First-principles data

Mg8Hg16Cd7ZnS32 (I-42m), (114) surface / DFT-r2SCAN / γ_surf: 0.36 J m-2
GeCN₃H₆I₃ (P2₁/c) / DFT-HSE06 / calculated minimum direct energy gap: 3.29 eV / calculated fundamental gap including spin–orbit effects: 3.14 eV
Ag₄In₃(310) (I4/mmm) / DFT-r2SCAN / vacuum work function: 4.08 eV
Si₂Ta₃(221) (P4/mbm) / DFT-r2SCAN / γ_surf: 2.24 J m-2
MgHgSeS (R3m) / DFT-HSE06 / calculated minimum direct energy gap: 1.24 eV
Sc3VO6 (Ibca) / r2SCAN+U / volume per atom: 11.5 Å³/atom
As₃SbTe₆ (Cm) / DFT-PBEsol / volume per atom: 28.8 Å³/atom
Hg₂NiO₆Te (R-3) / DFT-HSE06 / net magnetic moment μ: 0.00 μB/atom
Cu₉Mn₃Pr₂Sb₇ (P-6) / DFT-r2SCAN / ΔH_f: -0.28 eV per atom
CuHf₄Pd(102) (P4/mmm) / DFT-r2SCAN (remark: perhaps lowered by a distortion) / γ_surf: 1.96 J m-2
Bi₈Ca₈Cl₄₈K₇Tl (P-3) / HSEsol / volume per atom: 32.1 Å³/atom
Pd₂ScZn (I4/mmm) / DFT-r2SCAN / ΔH_f: -0.81 eV per atom
Al₅Cu₅Sm₂ (Pmmm) / DFT-r2SCAN / ΔH_f: -0.48 eV per atom
MoPt₅(010) (Cmmm) / DFT-r2SCAN / DFT-r2SCAN adsorption energy of atomic hydrogen: -0.49 eV / r²SCAN adsorption energy of CO: -1.759 eV / r²SCAN adsorption energy difference ΔE_H − ΔE_CO: 1.27 eV
Al₇As₈Ga₈InP₈ (P1) / r2SCANh / ΔH_f: -0.57 eV per atom
Rh2HfAl (Fm-3m) / DFT-r2SCAN (remark: the magnetic order is undecided) / largest local moment: 0.14 Bohr magnetons / saturation magnetization: 0.05 T / magnitude of the spin polarization at the Fermi level: 12 % / magnetic energy difference ΔE = E_other − E_FM (lowest-energy other order): 1 meV per magnetic atom
LiO₄PrTi (P4/nmm) / DFT-HSE06 (remark: 4f levels left out) / calculated band gap E_g: 4.06 eV
AgAlCd₂Se₄ (I-42m) / DFT-HSE06 / calculated minimum direct energy gap: 1.86 eV / calculated fundamental gap including spin–orbit effects: 1.79 eV
Bi₂O₇Pt₂ (Fd-3m) / DFT-HSE06 / calculated band gap E_g: 2.12 eV
Ge₂Mn₂Y(103) (I4/mmm) / DFT-r2SCAN / γ_surf: 1.01 J m-2
Ni₂Si₃ (P6₃/mmc), N interstitial / DFT-r2SCAN / relaxation volume of one N interstitial: 10.4 Å^3 / change in the cell's net magnetic moment due to a single nitrogen interstitial: 0.00 Bohr magnetons
Lu2MoO6 (C2/c), (110) surface / band alignment (HSE06, as a correction to r2SCAN) (remark: about 1.5 eV more on a face of like energy) / HSE06 conduction band offset relative to cubic SiC: -1.25 eV / lowest carrier injection barrier from cubic-phase SiC calculated with HSE06 for the lowest-energy facet: -1.25 eV
Ag₂In₂S₅Zn(010) (Cm) / r2SCAN+rVV10 / γ_surf: 0.59 J m-2
CuAu-ordered AsGa₂Sb / the RPA on the rivals' mixture (on r2SCAN's orbitals) / energy above the mixture of competing phases (RPA): 28 meV/atom
Ca₄GaNbO₈ (P2₁/c) / r2SCAN+U, scaled to measurement / Mn²⁺ emission energy (r2SCAN+U): 1.86 eV
SSi (Cmcm) / DFT-HSE06 / calculated minimum direct energy gap: 0.97 eV / D_calc: 1.96 g cm⁻³ / energy relative to competing phases: 91 meV/atom [experimental value: SSi (phase not stated): density = 1.853 g/cm³ (288 K)]
CuIr₂La₆ (P-31m) / DFT-r2SCAN / net magnetic moment μ: 0.00 μB/atom
FKO₁₀Si₄Sr₂(-111) (P-1) / DFT-r2SCAN / γ_surf: 1.04 J m-2
epsilon-Cu₃Sn (Pmmn) / r2SCAN, quasi-harmonic to first order / direction-averaged linear expansion coefficient α_L(300 K) computed with the r2SCAN functional: 19.3 10⁻⁶/K / average Grüneisen parameter at 300 K (r2SCAN): 2.43 / constant-volume thermal pressure coefficient at 300 K from the r2SCAN functional: 6.92 MPa/K [experimental value: linear thermal expansion coefficient = 19 10⁻⁶/K (polycrystal, 293 K, push-rod dilatometry from -50 to 200 C)]
FeSi23O48 (C2) / DFT-HSE06 / calculated band gap E_g: 2.38 eV
Mn2Co3Al (P-3m1) / RPBE (remark: on (10−14)) / potential of zero charge (RPBE): -0.27 V / EDL capacitance calculated with the RPBE functional: 20.4 μF/cm²
B20 MnSi (P2₁3) / DFT-r2SCAN / ΔH_f: -0.32 eV per atom [experimental value: formation enthalpy = -0.305 eV/atom (298 K)]